MgZnO2 (P4/mmm), +1.5% uniaxial strain along [110] / PET-OMat-S (machine-learned potential) / V/N: 10.0 Å³ per atom
ZrTiNbN3 (P3m1) / MACE-MPA-0 (machine-learned potential) / elastic tensor component C44: 155.0 GPa
ordered ZnSe0.5Te0.5 (#156), P = 4 GPa / PW91 / V/N: 24.7 Å³ per atom
Ti8CN3 (#10) / r²SCAN / distance from titanium to the closest atom in its first coordination shell: 2.075 angstrom / distance from titanium to the furthest atom in its first coordination sphere: 2.101 angstrom
LaAg2In intermetallic (#225) / r²SCAN / unit-cell parameter a: 7.201 angstrom / crystal density: 8.351 g cm⁻³ / mean NN distance: 3.118 angstrom / distance from indium to the closest atom in its first coordination shell: 3.118 angstrom / distance from indium to the furthest atom in its first coordination sphere: 3.118 angstrom; vs experiment: a = 7.156 Å (diffraction)
TiV2W3N6 (titanium vanadium tungsten nitride) (#44) / r²SCAN / V/N: 9.6 Å³ per atom
ZrHfCN (#8) / TPSS (remark: doubtful: it includes the strain energy of another functional's geometry) / total energy with respect to the P2/m configuration with 25% unlike-atom pairs: -0.021 meV/atom
platinum silicide (#194) / r²SCAN / formation enthalpy: -0.59 eV atom⁻¹; vs experiment: PtSi (Pnma): formation enthalpy = -120 kJ/mol (298.15 K)
TaVN2 (P-6), +5.4% shear strain between [1-100] and [11-20] / PET-OMat-S (machine-learned potential) / strain energy: 12.16 meV/atom / shearing stress: 6.830 GPa
ordered In0.75Ga0.25N (#215), -0.75% biaxial strain parallel to (001) / PW91 (remark: doubtful: the gap is so narrow that the bands may be crossed or inverted) / theoretical lowest direct bandgap: 0.109 eV
Si3CGe2 (#156), -3% biaxial strain parallel to (0001) / SevenNet-0 (machine-learned potential) / strain energy: 11.74 meV/atom / ⟨σ∥⟩ (tension positive): -3.488 GPa
CoPtPdZn intermetallic (#25), +2% biaxial strain parallel to (100) / GGA-PBEsol / density of states at the Fermi level: 0.973 states/eV per atom / Fermi velocity averaged over the Fermi surface: 2.568 10⁵ m/s / spin polarisation near the Fermi level: -71.25 % / maximum local spin moment: 1.974 μB
GeSi2O6 (#5) / GGA-PBEsol / unit-cell parameter a: 8.661 angstrom / lattice constant b: 4.924 angstrom / lattice parameter c: 5.506 angstrom / crystal density: 3.180 g cm⁻³ / mean NN distance: 1.638 angstrom / conventional-cell β: 90.64 °
calcite-type aluminum orthoborate (#167), +1.5% biaxial strain parallel to (0001) / GGA-PBEsol / V/N: 8.1 Å³ per atom; vs experiment: unstrained AlBO3 (R-3c): volume = 7.91 Å³/atom (diffraction)
MgCdS2 (P3m1), on the lattice of MgCdSe2 / PBE0@PBE / theoretical lowest direct bandgap: 3.080 eV
ordered GaP0.5As0.5 (#160) / GGA-PBEsol / crystal density: 4.771 g cm⁻³ / mean NN distance: 2.384 angstrom / unit-cell parameter a: 3.923 angstrom / lattice parameter c: 38.44 angstrom / avg. NN distance at the Ga site (4 neighbors): 2.403 angstrom
Ge2Sc2Te5 (#164), P-3m1 ordered phase, 14% dissimilar pairs / DFT-LDA (remark: doubtful: it includes the strain energy of another functional's geometry) / total energy with respect to the P-3m1 configuration with 29% unlike-atom pairs: -8.473 meV/atom
Zr2SnGeO8 (#115) / MACE-MPA-0 (machine-learned potential) (remark: without LO-TO splitting) / highest Γ-point phonon frequency: 690 1/cm
WMo2 intermetallic (#12), +1% biaxial strain parallel to (001) / PET-OMAD-S (machine-learned potential) / V/N: 15.6 Å³ per atom
TiBiFe2O6 (titanium bismuth iron oxide) (#146), -1% biaxial strain parallel to (0001) / MACE-MPA-0 (machine-learned potential) / V/N: 12.1 Å³ per atom
Co4Ag intermetallic (#5) / GGA-PBEsol / magnetization M: 1.29 μB/atom
AuCu2Cl3 (Cmc21) / SevenNet-0 (machine-learned potential) (remark: doubtful: it relaxed to a cell whose proportions differ from the given one's by over 8%) / V/N: 21.2 Å³ per atom
CsLuTi2O6 (Amm2), at 1.5 GPa / HSE / theoretical band gap: 3.90 eV
zinc tungstate (#88) / HSE06@PBE / theoretical band gap: 3.78 eV